Calculated properties

With PBEsol, we obtain for PbCdTe2 (R-3m) an average volume per atom of 29.8 Å^3/atom.
With LDA, we obtain for magnesium lead oxide (Mg₂PbO₄) (Fd3̄m) an average volume per atom of 11.6 Å^3/atom.
Calculations on lead tin sulfide (PbSnS₂) (Amm2) with PET-OMAD-S (machine-learned potential) yield an average volume per atom of 24.0 Å^3/atom.
With MACE-MPA-0 (machine-learned potential), we obtain for K₂CdSiSe₄ (I4̄) an average volume per atom of 30.9 Å^3/atom.
Measurements on Si3N4 (P63/m) find a volume of 10.40 Å³/atom (295 K, diffraction). Calculations on β-Si₃N₄ (P6₃/m) with PBE yield an average volume per atom of 10.7 Å^3/atom.
Calculations on ordered InP₀.₅As₀.₅ (Pm) with PBEsol yield an average volume per atom of 26.8 Å^3/atom.
With Stillinger-Weber (force field), we obtain for ZnCd₃S₃Se (Cm) an average volume per atom of 24.2 Å^3/atom.
Measurements on PdSe2 (Pbca) find a volume of 21.20 Å³/atom (diffraction). Calculations on cubic PdSe₂ with PBEsol yield an average volume per atom of 19.4 Å^3/atom.
Calculations on ordered Mg₀.₂₅Zn₀.₇₅O (P3m1) with MACE-MPA-0 (machine-learned potential) yield an average volume per atom of 12.3 Å^3/atom.
With LDA, we obtain for In₃PAsSb (Imm2) an average volume per atom of 28.2 Å^3/atom.
With PBE, we obtain for Sn₂Si₃GeC₄ (P3m1) an average volume per atom of 14.9 Å^3/atom.
With PBEsol, we obtain for Rb₂Al₂As₂O₇ (Imm2) an average volume per atom of 17.9 Å^3/atom.